First-principles data

monoclinic PdRuSi$_{2}$ (space group #4)
functional: PET-OMAD-S (machine-learned potential)
average volume per atom: 13.1 Å3/atom

monoclinic AlSnAu$_{3}$La (space group #10)
functional: PET-OMAD-S (machine-learned potential)
average volume per atom: 20.9 Å3/atom

orthorhombic As
functional: r²SCAN+D3(BJ)
average volume per atom: 23.3 Å3/atom
measured: volume = 22.13 Å³/atom (diffraction)

Pb4SnSe5 (space group I4/mmm)
functional: PET-MAD-S 1.6 (machine-learned potential)
average volume per atom: 29.2 Å3/atom

rhombohedral Bi$_{2}$MnS$_{4}$ (space group #166)
functional: rev-vdW-DF2
average volume per atom: 23.4 Å3/atom

ThGeO4 (space group I41/amd)
functional: r²SCAN
average volume per atom: 14.4 Å3/atom
measured: volume = 14.24 Å³/atom (diffraction)

tetragonal RbCsClBr (space group #123)
functional: GGA-PBE
average volume per atom: 44.0 Å3/atom

KRb2AsF6 (space group Fm-3m)
functional: SevenNet-l3i5+D3(BJ) (machine-learned potential)
average volume per atom: 19.2 Å3/atom

BaSrHgBi2 (space group Ima2)
functional: GGA-PBEsol
average volume per atom: 36.7 Å3/atom

wurtzite BAs (space group P63mc)
functional: PET-MAD-S 1.6 (machine-learned potential)
average volume per atom: 13.7 Å3/atom
measured: BAs (F-43m): volume = 13.63 Å³/atom (diffraction)

thortveitite-type Sc$_{2}$Si$_{2}$O$_{7}$
functional: rigid-ion Morse (force field)
average volume per atom: 11.7 Å3/atom
measured: volume = 11.47 Å³/atom (diffraction)

orthorhombic B$_{3}$P$_{2}$N (space group #36)
functional: GFN1-xTB (tight binding)
average volume per atom: 9.6 Å3/atom

trigonal MoSTe (space group #164)
functional: LDA
average volume per atom: 20.4 Å3/atom

orthorhombic MoTi$_{2}$Si$_{6}$ (space group #21)
functional: GGA-PBEsol
average volume per atom: 13.6 Å3/atom

orthorhombic ReMoS$_{2}$Te$_{2}$ (space group #44)
functional: MACE-MPA-0 (machine-learned potential)
average volume per atom: 22.2 Å3/atom

corundum-type In$_{2}$O$_{3}$
functional: PET-OMAD-S+D3(BJ) (machine-learned potential)
average volume per atom: 12.6 Å3/atom
measured: volume = 12.61 Å³/atom (diffraction)